DFT results

Sc2InAlN4 in Pmmm (at 5 GPa) was studied in DFT (PBEsol), where its effective mass of electrons equals 0.26 m₀.
SnGeSi₂O₈ in #6 (biaxially strained by +2% in the (001) plane) was studied in DFT (PBEsol), where its lattice parameter along the a axis equals 4.450 angstrom, its b equals 2.928 angstrom, its cell length c equals 8.708 angstrom, its D_calc equals 5.497 g/cm³, its avg. NN distance rNN equals 1.840 angstrom and its min. O–1NN distance equals 1.775 angstrom.
In₃Ga in #65 (pressure: 4 GPa) was studied in DFT-LDA, where its DOS near EF (about ±0.2 eV) equals 0.400 states/eV per atom.
Pb2SiGe3 in P3m1 was studied in r2SCAN meta-GGA, where its DOS near EF (about ±0.4 eV) equals 0.268 states/eV per atom.
In experiments on CeO2 (Fm-3m), the band gap is 3.23 eV (fluorite, diffuse reflectance). fluorite CeO₂ was studied in HSE06 hybrid DFT, where its calculated electronic band gap equals 3.6 eV.
NaAg₄Cl₅ in #12 (constrained to the NaAg₄Br₅ lattice) was studied in GFN1-xTB (tight binding) (remark: doubtful), where its hole eff. mass (directional harmonic avg.) equals 2.215 m₀.
Within SevenNet-0 (machine-learned potential), Sn₂CGe in #160 (ε_biax = -1.5% in the (10-10) plane, all other strains zero) is found to have an E_strain of 4.915 meV atom⁻¹ and a mean in-plane stress (negative in compression) of -2.551 GPa.
Measurements on NbMnSi (P-62m) find a volume of 14.07 Å³/atom (diffraction). NbMnSi in #189 was studied in DFT (PBEsol), where its volume equals 13 A^3/atom.